Task: estimate the rev-vdW-DF2 result for monoclinic thallium zirconium sulfide (Tl₂ZrS₃) in P2₁/m.
Answer: V/N 25 Å³ per atom
In the lab, Tl2ZrS3 (P21/m) shows a volume of 25.30 Å³/atom (293 K, diffraction).

Task: estimate the r2SCAN+rVV10 result for RbLiSb2O6 in P-31m.
Answer: V/N 16 Å³ per atom

Q: What does r2SCAN give for V3O7 in C2?
A: The V/N is 29 Å³ per atom.

Q: What does r2SCAN+U give for monoclinic FFeO in P2₁/c?
A: The V/N is 11 Å³ per atom.

Q: What does r2SCAN give for orthorhombic AsBaCaSb in P2₁2₁2₁?
A: The V/N is 35 Å³ per atom.

Q: What does PBE give for tetragonal LaRhIn₅ intermetallic in P4/mmm?
A: The V/N is 25 Å³ per atom.

Task: estimate the r2SCAN+U result for rhombohedral lithium beryllium chromium oxide (LiBe₂CrO₄) in R3̄m.
Answer: V/N 8 Å³ per atom

Task: estimate the PBEsol result for orthorhombic yttrium cobalt boride (Y₆Co₂B) in Immm.
Answer: V/N 22 Å³ per atom